Computed values

When Zr4NbN5 in R-3m is calculated with rev-vdW-DF2, the density of states within about 0.2 eV of the Fermi level is 0.334 states/eV per atom.

We ran DFT-LDA on ZrWS₄ in P-6m2 (remark: doubtful) and found that its density of states within about 0.2 eV of the Fermi level is 0.177 states/eV per atom.

We ran LDA (VWN) on Ni2Cu3 in C2/m (remark: doubtful) and found that its density of states within about 0.2 eV of the Fermi level is 0.720 states/eV per atom.

When Pd₅Ti in F-43m is calculated with GGA-PBEsol, the density of states within about 0.2 eV of the Fermi level is 0.732 states/eV per atom.

When an atomically thin sheet of NiTa₂Se₅ (+1.5% biaxial strain in its plane) is calculated with GGA-PBE, the density of states within about 0.2 eV of the Fermi level is 0.200 states/eV per atom, the energy relative to the unstrained cell is 3.438 meV/atom and the mean in-plane stress, positive in tension is 1.156 N/m.

When TiNbLaKO₆ in F-43m is calculated with GGA-PBEsol, the density of states within about 0.2 eV of the Fermi level is 0.209 states/eV per atom.

We ran GGA-PBEsol on RuCoNiSi6 in P3m1 (at 5 GPa) and found that its density of states within about 0.2 eV of the Fermi level is 0.351 states/eV per atom.

We ran DFT-LDA on AgSbPCl in Amm2 (at 3 GPa) and found that its density of states within about 0.2 eV of the Fermi level is 0.193 states/eV per atom.

We ran DFT-LDA on NiZr₆Te₂ in P-62m and found that its density of states within about 0.2 eV of the Fermi level is 0.610 states/eV per atom.

We ran rVV10 on TaWSe4 in P-6m2 and found that its density of states within about 0.2 eV of the Fermi level is 0.450 states/eV per atom.

When hcp Ni is calculated with GGA-PBE, the density of states within about 0.2 eV of the Fermi level is 1.941 states/eV per atom, the spin polarisation near the Fermi level is -82.97 % and the largest spin moment on one atom is 0.678 μB. Measurements on Ni (Fm-3m) find an ordered moment of 0.62 μB (for Ni, neutron scattering).

When ZrCrN2 in P4/mmm (+2.25% biaxial strain in the (001) plane) is calculated with GGA-PBE, the density of states within about 0.2 eV of the Fermi level is 0.392 states/eV per atom, the mean Fermi velocity is 5.204 10⁵ m/s, the spin polarisation near the Fermi level is 34.59 %, the largest spin moment on one atom is 2.899 μB, the energy relative to the unstrained cell is 15.82 meV/atom and the mean in-plane stress, positive in tension is 9.746 GPa.

When Sn₃LiO₄ in Cmmm (at 20 GPa) is calculated with WC, the density of states within about 0.2 eV of the Fermi level is 0.250 states/eV per atom.

We ran revPBE on Au in Im-3m and found that its density of states within about 0.2 eV of the Fermi level is 0.289 states/eV per atom and its mean Fermi velocity is 13.89 10⁵ m/s.

When AlInTe₃ in P6₃/mmc is calculated with GGA-PBE (remark: doubtful), the density of states within about 0.2 eV of the Fermi level is 0.130 states/eV per atom.

When T-La2CuO4 in I4/mmm (+1.2% biaxial strain in the (110) plane) is calculated with GGA-PBE, the density of states within about 0.2 eV of the Fermi level is 0.173 states/eV per atom, the energy relative to the unstrained cell is 2.750 meV/atom and the mean in-plane stress, positive in tension is 2.619 GPa.